Calculated properties

| Compound | Space group | System | Theory | Atomic volume [A^3/atom] | measured |
|---|---|---|---|---|---|
| orthorhombic Na2Si2O5 (disodium disilicate) | Pccn | - | DFT-r2SCAN | 13.7 | Na2Si2O5 (P21/c): volume = 13.64 Å³/atom (diffraction) |
| tetragonal As2Ge3TeZn2 | P-4m2 | - | r²SCAN+rVV10 | 23.8 | - |
| monoclinic Al2Ge5O13 | P2/m | - | r²SCAN+rVV10 | 9.4 | - |
| tetragonal In5LiS4Se4 | P-42m | - | r²SCAN+rVV10 | 26.2 | - |
| monoclinic Hf3O20Sn7 | P2/m | - | DFT-r2SCAN | 12.2 | - |
| rhombohedral C2VZr | R-3m | - | DFT-r2SCAN | 10.9 | - |
| orthorhombic Cu2Ni10Y5 | Imm2 | spin polarisation off | DFT-r2SCAN | 15.6 | - |
| orthorhombic O8V2W | Cmcm | - | r²SCAN+rVV10 | 12.7 | - |
| triclinic S31Si16 | P1 | - | r²SCAN+rVV10 | 21.9 | - |
| triclinic Ca23CeO48PoW7 | P-1 | - | DFT-r2SCAN | 13.1 | - |
| Ti4Cd4InB6 | P3m1 | - | DFT-r2SCAN | 13.6 | - |
| hexagonal Mo13N24 | P-6m2 | - | r²SCAN+rVV10 | 9.5 | - |
| orthorhombic Ge4Y3 | Cmcm | - | r²SCAN+rVV10 | 21.9 | - |
| hexagonal Ta2O5 (tantalum(V) oxide) | P6/mmm | - | DFT-HSE06 | 20.6 | Ta2O5 (Pmmm): volume = 12.73 Å³/atom (diffraction) |
| tetragonal Pd6SrY | P4/mmm | - | DFT-r2SCAN | 17.9 | - |
| ZrTiSn2O6 | R3 | - | DFT-HSE06 | 18.4 | - |